Calculations on HfTaAl [P6_3/mmc] with hybrid DFT (HSE06) yield an elastic constant C44 of 73.16 GPa, a Voigt-Reuss-Hill Poisson ratio ν_VRH of 0.258, a speed of sound (longitudinal, polycrystalline) of 4.797 km s⁻¹, a polycrystalline shear wave velocity of 2.739 km s⁻¹ and a θD^el of 344.2 K. With DFT (r2SCAN), we obtain for CrPd6In [P4/mmm] (+1.5% uniaxial strain along [100], other dimensions held) a magnetic moment of 0.00 Bohr magnetons per atom. Calculations on Y3Ru2Sn [P4/mmm] with DFT (PBEsol) yield a density of states N(E) averaged over approximately EF ± 0.2 eV of 0.445 states/eV per atom, a Voigt–Reuss–Hill shear modulus of 35.96 GPa, an aggregate Young's modulus Y (VRH) of 96.05 GPa, an elastic constant C11 of 167.3 GPa, an elastic constant C12 of 64.36 GPa and an elastic constant C13 of 81.36 GPa. With DFT (PBEsol), we obtain for ordered Si4Sn0.5Ge2.5C [Fmm2] (under +1.5% shear between [100] and [010]) a density of states N(E) averaged over approximately EF ± 0.4 eV of 0.168 states/eV per atom, an E_strain of 0.513 meV atom⁻¹ and a τ of 0.582 GPa. Calculations on α-Zn3P2 (-3% biaxial strain parallel to (001), zero out-of-plane strain) with GW (G0W0@r²SCAN) yield a calculated Eg^dir of 0.898 eV. When unstrained Zn3P2 (tetragonal, P42/nmc) is measured, the band gap is 1.5 eV (direct). With DFT (r2SCAN), we obtain for Bi2O2S [Pnnm] (under 3 GPa) (remark: doubtful: the cell's symmetry or starting geometry may have kept it from a lower structure) a cell volume per atom of 17.2 Å^3/atom. With BEEF-vdW, we obtain for CuAgAsO3 [Pc] a me* of 2.11 m_e. Calculations on Ba2Fe2OSe2H2 [I4/mmm] with CHGNet 0.3.0 (machine-learned potential) yield a Voigt–Reuss–Hill shear modulus of 17.96 GPa, an aggregate Young's modulus Y (VRH) of 48.11 GPa, an elastic constant C11 of 95.05 GPa, an elastic constant C12 of 57.72 GPa, an elastic constant C13 of 38.09 GPa and an elastic constant C33 of 45.10 GPa. Calculations on Ge2H12Al2N2 [P2_1/c] with rSCAN (remark: doubtful: it includes the strain energy of another functional's geometry) yield a formation energy per atom of -0.14 eV/atom. Calculations on W2CoAl3 [R-3m] ((0001) plane strained biaxially by +3%) with LDA (VWN) yield a density of states N(E) averaged over approximately EF ± 0.2 eV of 0.317 states/eV per atom. With EAM (force field), we obtain for W2Pd2AgAu [Imma] a Voigt–Reuss–Hill shear modulus of 37.93 GPa, an aggregate Young's modulus Y (VRH) of 104.8 GPa, a Voigt-Reuss-Hill Poisson ratio ν_VRH of 0.382, a speed of sound (longitudinal, polycrystalline) of 3.665 km s⁻¹, a polycrystalline shear wave velocity of 1.604 km s⁻¹ and a θD^el of 211.3 K. With hybrid DFT (HSE06), we obtain for ZrCo2Al [Pm-3m] a magnetic moment of 0.39 Bohr magnetons per atom. In experiments on ZrCo2Al (Fm-3m), the saturation moment per atom is 0.152 μB (at 4.2 or 5 K). Calculations on BaCaTi2O6 [Amm2] with DFT (PBEsol) yield a me* of 0.67 m_e. Calculations on CsICl6 [R-3] ((0001) plane strained biaxially by -3%) with HSE06+BSE yield a median optical excitation energy of 7.420 eV. Calculations on ordered Ga0.4Al0.6As [Cm] with GFN1-xTB (tight binding) yield a θD^el of 302.3 K. With DFT (PBEsol), we obtain for TiFe2Zn [P4/mmm] (remark: doubtful) a compression modulus of 152 GPa. With r²SCAN+D3(BJ), we obtain for InGaS3 [Cmc2_1] a calculated Eg^dir of 2.420 eV. Experimentally, InGaS3 (P61) has a band gap of 2.73 eV (imaging spectroscopic ellipsometry). With DFT (PBEsol), we obtain for 6H-ZnS [P6_3mc] a cell volume per atom of 19.2 Å^3/atom. When ZnS (10-layer polytype, P63mc) is measured, the volume is 19.76 Å³/atom (diffraction). With DFT (r2SCAN), we obtain for a two-dimensional crystal of SnHgSe2 (remark: doubtful) a CBM depth below vacuum of 4.42 eV. With DFT (PBEsol), we obtain for RhNiAgAl3 [Amm2] a density of states N(E) averaged over approximately EF ± 0.2 eV of 0.359 states/eV per atom. With SCAN+rVV10, we obtain for ordered Si1.5Ge0.5C [Cmc2_1] (+1% [100] uniaxial strain) a calculated band gap Eg of 1.23 eV. Calculations on Co3AgPt2Sb6 [R-3] with DFT (PBEsol) yield a density of states N(E) averaged over approximately EF ± 0.4 eV of 0.596 states/eV per atom. With GAM, we obtain for PbSnTe2 [P4/mmm] a cell volume per atom of 37.6 Å^3/atom. Calculations on MgLaNi2Al2 [P-3m1] with MVS yield a calculated band gap Eg of 0.00 eV. With hybrid DFT (HSE06), we obtain for Ba2NiI [P2_1/m] (cell parameters taken from Sr2NiI) a calculated band gap Eg of 0.00 eV. With DFT (r2SCAN), we obtain for NbCo3Si2 [P4/mmm] (remark: doubtful: it includes the strain energy of another functional's geometry) a formation energy per atom of -0.38 eV/atom. With N12-SX, we obtain for K2ZnCoH6 [P-3m1] a calculated band gap Eg of 0.00 eV. With DFT (PBEsol), we obtain for CrMo2SiN2 [P4mm] a density of states N(E) averaged over approximately EF ± 0.2 eV of 0.490 states/eV per atom. Calculations on AlAsSiS [P3m1] (+1% biaxial strain parallel to (0001), zero out-of-plane strain) with rev-vdW-DF2 yield a directional harmonic mean hole mass ⟨1/mh*⟩⁻¹ of 0.424 m_e, a median optical excitation energy of 4.425 eV, an E_strain of 1.998 meV atom⁻¹ and an average in-plane normal stress (+ tensile, − compressive) of 1.443 GPa. With DFT (r2SCAN), we obtain for NiAuAgIn2 [P3m1] (-3% uniaxial strain along [11-20]) a ⟨ε⊥⟩ of 1.474 %. With mTASK, we obtain for CS2 [P-3m1] a density of states N(E) averaged over approximately EF ± 0.2 eV of 0.321 states/eV per atom and a Fermi velocity averaged over the Fermi surface of 8.228 10⁵ m/s. With DFT (r2SCAN), we obtain for Hf2SnGeO8 [I-4m2] (+2.25% shear strain between [110] and [001]) an E_strain of 1.352 meV atom⁻¹ and a τ of 1.538 GPa.